Formula & Symmetry & Case & Theory & Remark & Result & experimental value \\
\hline
beryllium selenide & P$\bar{3}$m1 & - & LDA & - & direction-averaged hole mass m$_h$ (harmonic mean) 0.452 m_e & - \\
double perovskite Ba2YSbO6 & Fm-3m & - & PBEsol & - & theoretical VBM–CBM gap 3.9 eV & - \\
Sc2CF2 & P-3m1 & - & r2SCAN+rVV10 & - & elastic stiffness constant C$_{44}$ 84.69 GPa; polycrystalline shear wave velocity 4.090 km s⁻¹; Debye temperature derived from elastic moduli 585.3 K & - \\
Na$_4$O$_5$W & I4 & - & HSE06+BSE & - & electron–hole binding energy of the lowest direct excitonic state 2.132 eV; first bright exciton energy E$_X$ 3.729 eV; BSE refractive index at 589 nm 1.887 & - \\
antimony sesquioxide & P6$_3$mc & - & r2SCAN & - & V/N 14 Å3/atom & Sb2O3 (Fd-3m): volume = 17.17 Å³/atom (diffraction) \\
PdCrSe4 & P2/m & spins alternating (010) planes & HSE06 & - & theoretical VBM–CBM gap 0.0 eV & - \\
Al$_4$AsN$_2$Sb & Pmm2 & -1% biaxial strain in the (100) plane & r2SCAN-L & - & near-Fermi-level density of states (DOS, window half-width ≈ 0.2 eV) 0.229 states/eV per atom & - \\
CoPd$_4$Zn & P4/mmm & - & PBEsol & - & near-Fermi-level density of states (DOS, window half-width ≈ 0.2 eV) 0.773 states/eV per atom; spin polarisation of the electronic states near the Fermi level -53.76 %; maximum local spin moment 2.033 μ_B; orbital magnetic moment of the most magnetic element 0.104 μ_B & - \\
Al$_4$As$_3$GaN$_2$ & I$\bar{4}$m2 & at 3 GPa & PBEsol & - & V/N 16 Å3/atom & - \\
O$_3$PbZn & R32 & - & r2SCAN+rVV10 & - & V/N 12 Å3/atom & - \\
MgS$_4$Ta$_2$ & Imm2 & - & r2SCAN & doubtful: the gap is so narrow that the bands may be inverted & direction-averaged hole mass m$_h$ (harmonic mean) 0.551 m_e & - \\
CoCuS$_2$Y$_4$ & Amm2 & -3% biaxial strain in the (001) plane & SevenNet-0 (machine-learned potential) & - & V/N 20 Å3/atom & - \\
AuLiO$_4$Sr$_2$ & P4/mmm & - & B3PW91 & - & V/N 14 Å3/atom & - \\
Ca2Al3Ga5 & Pm & - & HSE06 & - & near-Fermi-level density of states (DOS, window half-width ≈ 0.2 eV) 0.150 states/eV per atom & - \\
Al$_3$NiPtRh & P4mm & +1.2% uniaxial strain along [110] & r2SCAN & - & near-Fermi-level density of states (DOS, window half-width ≈ 0.2 eV) 0.379 states/eV per atom; energy relative to the unstrained structure 0.936 meV per atom; applied uniaxial stress (σ > 0 for tension) 1.841 GPa & - \\
Ge$_2$IrNi$_3$Si$_2$ & Amm2 & - & SevenNet-0 (machine-learned potential) & doubtful: it relaxed to a cell whose proportions differ from the given one's by over 8% & G$_{Hill}$ 26.37 GPa; Young's modulus E in the Hill approximation 75.91 GPa; VRH Poisson's ratio 0.439; longitudinal wave velocity of the polycrystalline aggregate 5.183 km s⁻¹; polycrystalline shear wave velocity 1.709 km s⁻¹; Debye temperature derived from elastic moduli 245.6 K & - \\
AuIn$_4$ & I4$_1$/a & - & PET-OMat-S (machine-learned potential) & - & V/N 26 Å3/atom & - \\
Cs2NpBr6 & Fm-3m & - & PBEsol & not the ground state & bulk modulus B 10 GPa & - \\
SrIr3Ga2 & P6/mmm & - & r2SCAN & - & lattice parameter a 5.612 Å; cell length c 3.906 Å; crystallographic density D$_x$ 12.53 g/cm^3; avg. NN distance r$_{NN}$ 2.655 Å & - \\
BaGa$_5$Ir$_2$ & Immm & - & r2SCAN & - & V/N 21 Å3/atom & - \\
Ta3Ge & I-4 & - & PET-OMAD-S (machine-learned potential) & - & V/N 17 Å3/atom & - \\
AgAuHf$_2$ & Pmma & - & r2SCAN & - & crystallographic density D$_x$ 14.33 g/cm^3; avg. NN distance r$_{NN}$ 2.846 Å; lattice parameter a 4.878 Å; unit cell dimension b 4.876 Å; cell length c 6.447 Å; Hf-site bond length averaged over the 14 nearest neighbours 3.143 Å & - \\
C$_7$H$_9$NO$_2$S & P1 & -0.75% biaxial strain in the (100) plane & HSE06+D3(BJ) & - & theoretical VBM–CBM gap 5.1 eV & - \\
BiIn$_4$P$_2$Sb & Pmm2 & -0.5% uniaxial strain along [100] & MACE-MPA-0+D3(BJ) (machine-learned potential) & - & V/N 31 Å3/atom & - \\